crystal  symmetry  case  theory  remark  result  experiment
chalcopyrite CdSnAs2  -  under uniaxial strain of +2% in the [110] direction  PET-OMAD-S+D3(BJ) (machine-learned potential)  -  volume 27.3 A^3/atom  -
GaAlB2N4  Amm2, #38  (001)-plane biaxial strain: -1.6%  DFT-r2SCAN  without LO-TO splitting  highest-frequency Γ mode without LO–TO splitting 973 cm-1  -
CdHgZn2Se4  Cm, #8  +2% axial strain along [100] at fixed cross-section  DFT-PBEsol  without LO-TO splitting  highest-frequency Γ mode without LO–TO splitting 204 cm-1  -
CaLa2SnO  P4/mmm, #123  -  SevenNet-l3i5 (machine-learned potential)  -  frequency of the lowest Γ-point optical mode (negative values denote imaginary frequencies) 41.78 cm-1  -
Li2SrSnSe4  I-42m, #121  -  BLYP  -  formation energy per atom -1.28 eV per atom  -
RuNi4Al5  P4/mmm, #123  -  MACE-MPA-0 (machine-learned potential)  -  volume 12.4 A^3/atom  -
Pd5In  Cmmm  -  PET-OMat-S (machine-learned potential)  -  bulk elastic modulus 148 GPa  -
RhNiCu6  P4/mmm, #123  -  DFT-r2SCAN  -  volume 11.6 A^3/atom  -
W2SiGe  P2/m, #10  -  DFT-PBEsol  without LO-TO splitting  highest-frequency Γ mode without LO–TO splitting 364 cm-1  -
Zn2SnO4  I-42d  -  DD-RSH-CAM+SOC  -  theoretical bandgap 4.21 eV  -
In2NiCu  P4/mmm  -  PET-OMat-S (machine-learned potential)  -  volume 16.3 A^3/atom  -
Ag2SeI4  I4/m, #87  lattice fixed to that of Ag2TeI4  DFT-r2SCAN  -  frequency of the lowest Γ-point optical mode (negative values denote imaginary frequencies) 32.93 cm-1; mean high-frequency relative permittivity 5.933; long-wavelength index of refraction (isotropic average) 2.436  -
PbLa2TiO6  R-3  -  DFT-PBEsol  -  elastic Debye temperature θD 330.4 K  -
Li3YSc2S3Te3  P31m, #157  (10-10)-plane biaxial strain: -1.6%  GLLB-SC  -  theoretical bandgap 2.29 eV  -
HfS2  Pbca  -  DFT (LDA)  doubtful: it includes the strain energy of another functional's geometry  formation energy per atom -1.80 eV per atom  -
InGaY4Sb6  Cm, #8  -  DFT-r2SCAN  -  electronic DOS in a window of about ±0.4 eV centered on the Fermi energy 0.173 states/eV per atom  -
TiWCoPt  Pmmm, #47  -  vdW-DF3-opt2  -  volume 14.0 A^3/atom  -
ZnCd3In2P2N8  P1  -  DFT-PBEsol  -  Voigt–Reuss–Hill shear modulus 64.93 GPa; E_VRH 171.1 GPa; maximum phonon frequency at Γ (simulation cell) 915.1 cm-1; mixing energy relative to Zn2InPN4 and Cd2InPN4 in the Pmn21 structure 11.86 meV atom⁻¹; Poisson's ratio (Voigt–Reuss–Hill average) 0.318; aggregate compressional wave velocity VP 6.093 km/s  -
MnCo2Ga3  P4/mmm, #123  (110)-plane biaxial strain: -1.2%  DFT-HSE06  -  theoretical bandgap 0.00 eV  -
BaIrGe  P4/nmm, #129  -  DFT (LDA)  doubtful: it includes the strain energy of another functional's geometry  formation energy per atom -0.62 eV per atom  -
PtRh  P-6m2  -  mBEEF  -  volume 14.1 A^3/atom  -
Pb5STe4  R3m, #160  -  DD-r²SCANH  -  theoretical bandgap 1.27 eV  -
YHf2N3  P-3m1, #164  +2% axial strain along [0001] at fixed cross-section  SevenNet-0 (machine-learned potential)  without LO-TO splitting  highest-frequency Γ mode without LO–TO splitting 405 cm-1  -
Mn2Cd2SSe3  R3m  -  DFT-r2SCAN  not the ground state  formation energy per atom -0.79 eV per atom  -
RbCdP  P-6m2  -  rSCAN  -  volume 30.2 A^3/atom  -
CrMo2Si  Ama2, #40  -  DFT-PBEsol  -  volume 13.4 A^3/atom  -
TiTaMo4  Cmmm  -  DFT-HSE06  -  electronic DOS in a window of about ±0.2 eV centered on the Fermi energy 0.449 states/eV per atom  -
GaAl3N4  R3m, #160  (0001)-plane biaxial strain: +2%  RS-DDH  -  theoretical bandgap 4.75 eV  Al0.75Ga0.25N (alloy, wurtzite, P63mc): band gap = 5.25 eV (film, 300 K, deep-UV photoluminescence)
In2Al5As4Sb3  R3m  -  DFT-r2SCAN  -  volume 27.1 A^3/atom  -
YTiSb  P4/nmm, #129  -  DFT-r2SCAN  -  electronic DOS in a window of about ±0.2 eV centered on the Fermi energy 0.911 states/eV per atom; direction-averaged Drude plasma frequency 2.962 eV; intraband plasma frequency ωp (E ∥ ab) 3.423 eV; Drude plasma frequency for light polarized along c 1.700 eV; direction-averaged resistivity scaling figure of merit (ρ0λ) 17.02 10⁻¹⁶ Ω m²; ρλ figure of merit for basal-plane transport 12.78 10⁻¹⁶ Ω m²  -
In2AlN3  I-4m2, #119  (001)-plane biaxial strain: +0.75%  evGW0@PBEsol  -  theoretical direct gap Eg,dir 1.209 eV  -
Cs3AuCl2  I4/mmm  -  WC  -  harmonic average of the effective mass of holes over crystal directions 0.745 m_0  -